Computed values

PET-MAD-S 1.6 (machine-learned potential) predicts that the (110) surface of Ag<sub>3</sub>Cu<sub>7</sub> in P4/mmm, tetragonal (8.0 Å thick film) has a surface formation energy of 1.38 J/m2.
PBEsol gives a neutral As vacancy (next to 1 Ga and 3 In) in InGa3N2As2 in P3m1 (32-atom cell) (remark: doubtful) a net spin magnetisation per cell of 0.333 μ_B and a maximum local spin moment of 0.063 μ_B.
r²SCAN+SOC gives the (001) surface of Ca<sub>4</sub>Ir in I4<sub>1</sub>/amd, tetragonal (8.1 Å thick film) (remark: doubtful: it includes the strain energy of another functional's geometry) a surface formation energy of 0.55 J/m2.
HSE12s gives the (100) surface of ZrInTe in I4/mmm, tetragonal (8.0 Å thick film) (remark: doubtful) a density of electronic states g(E) within roughly 0.2 eV on either side of the Fermi level of 0.526 states/eV per atom.
LDA predicts that a neutral vacancy on the Ta sublattice (site 1 of 5) in Ta<sub>5</sub>W<sub>2</sub>VC<sub>8</sub> in Cm, monoclinic (48-atom supercell, elemental reference states) (remark: doubtful: it includes the strain energy of another functional's geometry) has a ΔE<sub>f</sub> of 4.54 eV.
vdW-DF3-opt1 predicts that the (110) surface of V2MoAu in P4/mmm (11.0 Å film) has a calculated VBM–CBM gap of 0.00 eV.
optB88-vdW gives the (100) surface of BaMnCoP2 in I-4m2 (7.6 Å film) a magnetic moment per atom of 0.47 μB/atom.
HSE06 gives a Si-on-Ge substitution in Yb<sub>2</sub>SnGe<sub>2</sub> in P4/mbm, tetragonal (1 out of 12) a density of electronic states g(E) within roughly 0.4 eV on either side of the Fermi level of 0.350 states/eV per atom.
PBEsol predicts that a Sb-on-Se substitution in CuAlSeTe in I2<sub>1</sub>2<sub>1</sub>2<sub>1</sub>, orthorhombic (1 out of 8) has a substitution energy of 1.74 eV.
HSE06 gives the (100) surface of LuPb<sub>2</sub> in I4/mmm, tetragonal (11.5 Å thick film) a density of electronic states g(E) within roughly 0.2 eV on either side of the Fermi level of 0.712 states/eV per atom.
SOGGA predicts that Fe<sub>3</sub>Ni in I4/mmm, tetragonal has a density of electronic states g(E) within roughly 0.4 eV on either side of the Fermi level of 1.310 states/eV per atom, a spin polarization ratio near the Fermi energy of -12.09 % and a maximum local spin moment of 2.450 μ_B.
r²SCAN gives Cd<sub>2</sub>Sn<sub>2</sub>PAs<sub>3</sub> in C2, monoclinic a lattice parameter a of 13.34 Å, a unit-cell parameter b of 6.108 Å and a cell length c of 6.077 Å.
PET-OMat-S (machine-learned potential) gives the (001) surface of Co2Ni in I41/amd (20.7 Å film) a surface formation energy of 2.46 J/m2.
DD-RSH-CAM predicts that a Pb-on-Al substitution (site 2 of 3) in GaAl<sub>5</sub>P<sub>6</sub> in R3, rhombohedral (1 out of 20) has a calculated widest band gap in the vicinity of the Fermi level of 1.178 eV, a net spin magnetisation per cell of 1 μ_B and a maximum local spin moment of 0.110 μ_B.
SOGGA gives TiSn<sub>3</sub>NbS<sub>10</sub> in P3m1, trigonal a density of electronic states g(E) within roughly 0.4 eV on either side of the Fermi level of 0.232 states/eV per atom.
HLE17 predicts that an Au-on-Si substitution in chalcopyrite magnesium silicon arsenide in I-42d, tetragonal (6.25% Au doping) (remark: doubtful: the moment doesn't fit the electron count, so bands are partly filled on this k-mesh) has a net spin magnetisation per cell of 2.019 μ_B and a maximum local spin moment of 0.223 μ_B.
HSEsol gives CsCu<sub>4</sub>S<sub>3</sub> in P4/mmm, tetragonal a density of electronic states g(E) within roughly 0.4 eV on either side of the Fermi level of 0.338 states/eV per atom.
HSE06+D3(BJ) predicts that an Al-on-Se substitution (site 3 of 4) in 4H-gallium selenide (1 out of 24) (remark: doubtful: the cells may be in different spin or electronic states, so their differences needn't come from the stated change) has a calculated widest band gap in the vicinity of the Fermi level of 0.872 eV, a calculated energy separation between the highest filled and lowest empty states of 0.000 eV, a net spin magnetisation per cell of 0.000 μ_B and a maximum local spin moment of 0.000 μ_B. In experiments on GaSe (P63mc), the band gap is 3.0 eV (film, 2 layers, 77 K, scanning tunnelling spectroscopy).
r²SCAN gives the (100) surface of CaAu<sub>2</sub>GaAl in P4/nmm, tetragonal (8.6 Å thick film) (remark: doubtful) a density of electronic states g(E) within roughly 0.2 eV on either side of the Fermi level of 0.359 states/eV per atom.
MACE-MPA-0 (machine-learned potential) predicts that CaNb<sub>3</sub>O<sub>8</sub> in Cm, monoclinic has a bulk modulus of 124 GPa.
r²SCAN predicts that the (001) surface of Nb<sub>2</sub>VC<sub>2</sub> in C2/m, monoclinic (11.0 Å thick film) has a surface formation energy of 2.74 J/m2.
HSE06 gives an Ag-on-In substitution in indium nitride (InN) in F-43m, cubic (1 out of 16) (remark: doubtful: the k-mesh, or the interpolation on it, may be too coarse) a calculated energy separation between the highest filled and lowest empty states of 0.000 eV.
HSE06 predicts that a Hf-on-Y substitution in YIrSi in Pnma, orthorhombic (12.5% Hf doping) has a density of electronic states g(E) within roughly 0.4 eV on either side of the Fermi level of 0.239 states/eV per atom.
PBEsol gives the (11-20) surface of CaPdCuGa in R3m, rhombohedral (8.6 Å thick film) a surface formation energy of 1.18 J/m2.
r²SCAN gives N substituting for O (site 5 of 5) in Li4TeO5 in P-1 (1 in 20) a net spin magnetisation per cell of 1 μ_B and a maximum local spin moment of 0.687 μ_B.
PBEsol gives the (110) surface of Ca<sub>3</sub>Mg<sub>4</sub>Sc in P4/mmm, tetragonal (5.3 Å thick film) a surface formation energy of 0.70 J/m2.
PBEsol predicts that a Sb-on-S substitution (site 1 of 6) in CdZn<sub>7</sub>S<sub>6</sub>Se<sub>2</sub> in Cm, monoclinic (1 out of 12) (remark: doubtful) has a net spin magnetisation per cell of 0.333 μ_B and a maximum local spin moment of 0.080 μ_B.
PBEsol predicts that a Sc-on-Li substitution in lithium oxide (Li<sub>2</sub>O) in Fm-3m, cubic (1 out of 32) has a substitution energy of 3.90 eV.
BLYP gives CdB<sub>2</sub> in P6/mmm, hexagonal a calculated VBM–CBM gap of 0.00 eV.
LDA gives Mg<sub>4</sub>SeTe<sub>3</sub> in Amm2, orthorhombic an average electron effective mass of 0.19 m₀.
optB88-vdW predicts that I substituting for Se in Cd5Se2Te3 in Cm (1 in 6) (remark: doubtful: it includes the strain energy of another functional's geometry) has a substitution energy of 0.46 eV.
LDA predicts that the (010) surface of Sn<sub>5</sub>HgSe<sub>6</sub> in C2/m, monoclinic (18.8 Å thick film) has a vacuum work function of 4.51 eV.